Computed values

With r²SCAN, we obtain for orthorhombic Hf3WO8 [Pmmm] (remark: doubtful) an electronic DOS in a window of about ±0.4 eV centered on the Fermi energy of 0.391 states/eV per atom. With r2SCAN+D4, we obtain for trigonal AuInBr4 [P3m1] a calculated band gap of 0.00 eV. With PET-OMAD-S (machine-learned potential), we obtain for rhombohedral GeSiC2 [R3m] (ε_biax = +0.5% in the (11-20) plane) an average volume per atom of 11.2 Å^3/atom. With r²SCAN, we obtain for a 2D slab of SnGeS4 a calculated band gap of 1.25 eV. With LAK, we obtain for Cs2AgSbCl6 double perovskite an average volume per atom of 31.4 Å^3/atom. Experiment gives it a volume of 30.32 Å³/atom (213 K, diffraction). Calculations on orthorhombic SiO2 [Ima2] (ε_biax = -0.8% in the (001) plane) with non-SCC DFTB (tight binding) yield an average volume per atom of 16.5 Å^3/atom. As measured, unstrained SiO2 (P3121) has a volume of 12.58 Å³/atom (diffraction). With PBE, we obtain for rhombohedral SnSiGe2 [R3m] an energy relative to the P3m1 ordering with 17% unlike pairs of 1.235 meV atom⁻¹. Calculations on trigonal BaSi2 [P-3m1] (in the CaSi2 lattice) with PBE (remark: doubtful) yield a mean magnitude of the group velocity on the Fermi surface of 5.911 10⁵ m/s. With PET-OMat-S (machine-learned potential), we obtain for orthorhombic HfTa3C4 [Pmmm] a bulk modulus K of 291 GPa. With PBE+D3(BJ), we obtain for monoclinic PdTaNbS6 [Cm] (uniaxial ε_[010] = +2.25%, ε⊥ = 0) an average nearest-neighbor distance of 2.404 Å, a minimum distance from Ta to its nearest neighbors of 2.487 Å and a longest Ta–neighbour distance in the first coordination sphere of 2.586 Å. With PBEsol, we obtain for orthorhombic Co2PtAl [Pmmm] (ε_biax = -1.6% in the (100) plane) a longest Co–neighbour distance in the first coordination sphere of 2.687 Å and an out-of-plane strain normal to (100) of 1.197 %. With r²SCAN, we obtain for rhombohedral Sc3AlO6 [R3] (remark: doubtful) a directional harmonic mean hole mass ⟨1/mh*⟩⁻¹ of 1.359 m0. Calculations on fluorite TiO2 [Fm-3m] with rigid-ion Morse (force field) yield an average volume per atom of 10.0 Å^3/atom. In the lab, TiO2 (P42/mnm) shows a volume of 10.39 Å³/atom (diffraction). With PBEsol, we obtain for trigonal WAsBr [P-3m1] (remark: doubtful: it includes the strain energy of another functional's geometry) a ΔE vs. P63mc order of 23.38 meV atom⁻¹. With MACE-MPA-0+D3(BJ) (machine-learned potential), we obtain for CaZn2P2 [P-3m1] (-3% biaxial strain in the (10-10) plane) a strain energy per atom of 16.55 meV atom⁻¹ and a half-trace of the in-plane stress tensor (compression negative) of -4.884 GPa. With LDA, we obtain for a sheet of GeSb2SeTe3 (+4% biaxial strain in its plane) a calculated minimum direct band gap of 0.579 eV.